r2SCAN+rVV10 predicts that Sc_{Ga}× in ordered Sc₀.₅Ga₀.₂₅Al₀.₂₅N (space group #160) (32-atom supercell, referenced to the pure elements) (remark: doubtful: it includes the strain energy of another functional's geometry) has an energy of formation of -3.91 eV.
PBEsol predicts that the (100) surface of TaWO4 (space group Cmmm) (14.0 Å film) has an average nearest-neighbour interatomic distance of 1.974 angstrom, a slab thickness between the outermost nuclei of 13.58 angstrom and a smallest interatomic separation of 1.867 angstrom.
SevenNet-0+D3(BJ) (machine-learned potential) predicts that ordered ScAl₀.₅Ga₀.₅O₃ (space group #146) has a stiffness matrix element C44 of 81.96 GPa, a maximum phonon frequency at Γ (simulation cell) of 673.7 cm-1 and an alloy formation enthalpy from the R3 parent compounds Sc₃GaO₆ and Al₃GaO₆ of 14.29 meV per atom.
Measurements on PbTe (Fm-3m) find a bulk modulus of 38.9 GPa (6-coordinated). rev-vdW-DF2 gives rock-salt PbTe (space group Fm-3m) a compression modulus of 42 GPa.
In the lab, LiMgP (F-43m) shows a band gap of 2.3 eV (cubic MgAgAs type (C1b, half-Heusler), powder, 300 K, UV-Vis diffuse reflectance). GW (G0W0@PBE) gives half-Heusler LiMgP a calculated band gap of 2.27 eV.
PBE predicts that the (112̄0) face of ordered InAs₀.₅Sb₀.₅ (space group #156) (film 4.5 angstroms in thickness) has an average nearest-neighbour interatomic distance of 2.677 angstrom, a slab thickness between the outermost nuclei of 3.123 angstrom and a smallest interatomic separation of 2.627 angstrom.
HSE06 gives Cl substituting for Se (site 5 of 6) in Ga2Al2Se3S (space group P3m1) (1 in 18) (remark: doubtful) a net spin magnetization integrated over the cell of 0.500 Bohr magnetons and a maximum site-projected spin moment of 0.023 Bohr magnetons.
optB88-vdW predicts that the (112̄0) face of Li₂FCl (space group #156) (film 7.1 angstroms in thickness) has a valence band maximum below the vacuum level of 7.41 eV.
PBEsol gives titanium orthosilicate (space group #26) a calculated band gap of 3.72 eV.
Experimentally, In2O3 (Ia-3) has an ionisation energy of 8.15 eV. LAK gives the (110) face of indium oxide (space group #12) (film 12.7 angstroms in thickness) a valence band maximum below the vacuum level of 6.27 eV.
LDA predicts that the (11-20) surface of AgInSe2 (space group P3m1) (8.6 Å film) has a specific surface energy of 0.27 J/m².
PET-OMat-S (machine-learned potential) predicts that TaNb7C2N2 (space group Pm) has a formation energy of -0.67 eV atom⁻¹.
PET-MAD-S 1.6 (machine-learned potential) gives Ga₄Al₂SbP₂N₃ (space group #6) a shear modulus (VRH average) of 51.71 GPa, an aggregate Young's modulus Y (VRH) of 131.6 GPa and a maximum phonon frequency at Γ (simulation cell) of 684.2 cm-1.
optB86b-vdW predicts that a two-dimensional structure of Mo₃S₄SeTe (space group #8) (layer number N = 1) has a calculated lowest direct bandgap of 1.544 eV.
PET-OMat-S (machine-learned potential) gives Li₆VBr₄Cl₄ (space group #139) a shear modulus (VRH average) of 15.54 GPa, an aggregate Young's modulus Y (VRH) of 38.32 GPa, a maximum phonon frequency at Γ (simulation cell) of 395.8 cm-1, a νH of 0.233, a vL (polycrystal) of 3.859 km s⁻¹ and an isotropic aggregate VS of 2.277 km s⁻¹.
PBEsol gives the (100) surface of FeNiB2 (space group Pmn21) (4.6 Å film) (remark: doubtful) an E_vac − EF of 5.17 eV.
PBEsol gives ScGaAl₂O₆ (space group #146) a relative permittivity εr (electronic contribution, averaged over directions) of 4.030, a long-wavelength index of refraction (isotropic average) of 2.007 and an extraordinary minus ordinary refractive index of -0.061.
PBEsol gives Alᵢ× in GaAlO₃ (space group #148) (40-atom supercell, referenced to the pure elements) an energy of formation of 5.33 eV.
r2SCAN+D3(BJ) predicts that Li₂Si (space group #166) has a DOS within ~0.4 eV of EF of 0.181 states/eV per atom.
GLLB-SC gives ordered W₀.₇₅Mo₀.₂₅S₁.₅Se₀.₅ (space group #8) a calculated lowest direct bandgap of 1.925 eV.
r2SCAN gives the (100) face of In₂AlP₂As (space group #44) (film 6.2 angstroms in thickness) an electron affinity χ of 4.62 eV.
rev-vdW-DF2 predicts that 3R-niobium disulfide has a DOS within ~0.2 eV of EF of 0.900 states/eV per atom and a mean carrier speed at the Fermi energy of 2.331 10⁵ m/s.
In the lab, PbSe (Fm-3m) shows an electron affinity of 4.2 eV. RPBE gives the (110) surface of rock-salt PbSe (space group Fm-3m) (13.2 Å film) an electron affinity χ of 3.57 eV.
WC gives the (100) face of PtCuAl₄ (space group #97) (film 9.1 angstroms in thickness) a specific surface energy of 1.61 J/m².
r2SCAN predicts that ordered K₀.₇₅Rb₀.₂₅NaTe (space group #215) has an effective mass of electrons of 0.28 m0.
Measurements on CaS (Fm-3m) find a band gap of 4.4 eV. HSE03 gives rock-salt CaS (space group Fm-3m) a calculated band gap of 3.13 eV.
PBEsol gives Mg₂LiNi₃In₂ (space group #115) a DOS within ~0.4 eV of EF of 0.499 states/eV per atom and an alloy formation enthalpy from the Fm3̄m parent compounds MgNi₂In and MgLi₂In of -7.026 meV per atom.
WC predicts that Li2ScTaS4 (space group P2/m) has a DOS within ~0.4 eV of EF of 0.339 states/eV per atom.
SCAN predicts that the (010) face of ordered In₀.₄Ga₀.₄Al₀.₂As (space group #8) (film 6.1 angstroms in thickness) has a calculated band gap of 0.41 eV.
PBEsol gives the (001) surface of ZrTiO4 (space group I41/a) (5.2 Å film) an electron affinity χ of 4.19 eV.
PBEsol predicts that Te_{Sb} in ordered In₀.₅Al₀.₅Sb (space group #115) (sublattice concentration 1/16) has a calculated widest DOS gap near the Fermi level EF of 0.355 eV and a calculated E_LUMO − E_HOMO of 0.000 eV.
r2SCAN predicts that a film with its surfaces parallel to the (110) planes of PtAgCuZn (with a thickness of about 9 Å, orientation given in the ordered crystal's own axes) has a DOS within ~0.2 eV of EF of 0.338 states/eV per atom.